First-principles data

| Formula | Symmetry | measured | Theory | Result |
|---|---|---|---|---|
| PbV₂O₆ | C222 | PbV2O6 (Pnma): band gap 2.6 eV | r²SCAN | theoretical band-gap energy 2.52 eV |
| In₄P₂AsSb | P3m1 | - | vdW-DF2 | lowest zone-centre optic mode frequency (negative when imaginary) 29.96 cm-1 |